When AlTlHg₂Cl₄ (Cm) is calculated with DFT-LDA (remark: doubtful: it includes the strain energy of another functional's geometry), the formation energy is -1.06 eV per atom.

We ran PBEsol+D3 on ordered Ba₀.₂Sr₀.₈O (C2/m) (remark: doubtful) and found that its hole mass (harmonic mean over directions) is 1.284 m_e.

When OsCoSr₂O₆ (I4/m) is calculated with DFT (PBEsol), the elastic constant C13 is 142.7 GPa, the elastic constant C33 is 222.1 GPa, the elastic constant C44 is 13.51 GPa, the largest spin moment on one atom is 2.579 μB, the Poisson's ratio (Hill average) is 0.410 and the longitudinal speed of sound in a polycrystal is 5.237 km/s.

We ran PET-OMat-S (machine-learned potential) on Ir2Co8CuNi (C2) and found that its bulk modulus is 163 GPa.

We ran PET-OMat-S (machine-learned potential) on BaMgAu2Zn (C2) and found that its volume is 24.8 Å³ per atom.

We ran HSE06 hybrid DFT on Sc2In2P3F3 (C2) (+3% uniaxial strain along [010]) and found that its calculated band gap is 1.29 eV.

When La₂AsSe (Fmmm) is calculated with DFT-LDA, the density of states within about 0.4 eV of the Fermi level is 0.450 states/eV per atom.

As measured, C2ZnN2 (Pn-3m) at ambient pressure has a refractive index of 1.47 (powder, at 589 nm, grain immersion in white light). When C₂ZnN₂ (I4̄2d) (at 8 gigapascals) is calculated with HSE06+BSE, the binding energy of the lowest direct exciton is 1.444 eV and the refractive index at 589 nm with excitons is 1.816.

When WSe₃O₁₂ (C2) (-1% [001] uniaxial strain) is calculated with HSE06 hybrid DFT, the longest distance from O to its first shell of neighbours is 1.911 Å and the mean transverse strain is 0.229 %.

When Ga2Al3P5 (Cm) is calculated with MACE-MPA-0+D3(BJ) (machine-learned potential), the volume is 20.2 Å³ per atom.

We ran r2SCAN meta-GGA on OsKCsO₄ (I4̄) (cell parameters taken from CsRbOsO₄) and found that its elastic constant C33 is 16.74 GPa, its elastic constant C44 is 2.08 GPa, its Poisson's ratio (Hill average) is 0.362, its longitudinal speed of sound in a polycrystal is 2.183 km/s, its transverse speed of sound in a polycrystal is 1.014 km/s and its elastic Debye temperature is 113.5 K.

When CaTiGe2O7 (C2) (+0.5% biaxial strain in the (001) plane) is calculated with HSE06 hybrid DFT, the calculated band gap is 4.96 eV.

When AlCdZr₂ (P4/mmm) is calculated with DFT (PBEsol) (remark: without LO-TO splitting), the highest zone-center phonon frequency is 313 cm⁻¹.

When LiAg2TaSe4 (I-4) (-4.5% uniaxial strain along [100], other dimensions held) is calculated with HSE06 hybrid DFT, the mean distance to the nearest neighbour is 2.468 Å, the shortest distance from Li to its first shell of neighbours is 2.497 Å and the longest distance from Li to its first shell of neighbours is 2.498 Å.

We ran r2SCAN+D3(BJ) on MoW₂Se₆ (P6̄m2) (at 0.5 gigapascals) and found that its change in volume is -1.224 %.

When Mg₃PN₃ (P6₃/mmc) is calculated with DFT (PBEsol), the density is 2.659 g/cm³, the mean distance to the nearest neighbour is 1.872 Å, the lattice constant a is 3.525 Å, the lattice constant c is 16.94 Å and the mean distance from the P site to its 2 nearest neighbours is 1.640 Å.

We ran r2SCAN meta-GGA on Sc5As4Se (Immm) and found that its formation energy is -1.70 eV per atom.

When Al₄Co₃Ru (P4/mmm) is calculated with optPBE-vdW, the formation energy is -0.63 eV per atom.

We ran MACE-MPA-0+D3(BJ) (machine-learned potential) on Ag2HgSnSe3Te (Cm) (remark: without LO-TO splitting) and found that its highest zone-center phonon frequency is 203 cm⁻¹.

When Sr2CuAuIn4 (Amm2) is calculated with DFT (PBEsol) (remark: doubtful), the density of states within about 0.2 eV of the Fermi level is 0.412 states/eV per atom.

When Zr₃PtS₆Se₂ (R3̄m) (+0.8% [0001] uniaxial strain) is calculated with GFN1-xTB (tight binding), the volume is 22.7 Å³ per atom.

We ran SevenNet-0 (machine-learned potential) on LuLiCs₂I₆ (P4/mmm) (ordered P4/mmm structure with 67% unlike-atom pairs) and found that its energy relative to the Fm-3m order is 30.25 meV/atom.

When Ac₄SiGeI₄ (P2/m) ((001) in-plane biaxial strain of +2.4%) is calculated with rev-vdW-DF2, the volume is 41.8 Å³ per atom.

We ran rev-vdW-DF2 on AsP₃ (R3m) ((0001) in-plane biaxial strain of -0.75%) (remark: doubtful: it relaxed to a cell whose proportions differ from the given one's by over 8%) and found that its reflectance at 589 nm is 41.91 %, its refractive index at 589 nm is 4.247, its extinction coefficient at 589 nm is 1.308, its refractive index at 193 nm is 1.055 and its extinction coefficient at 193 nm is 2.645.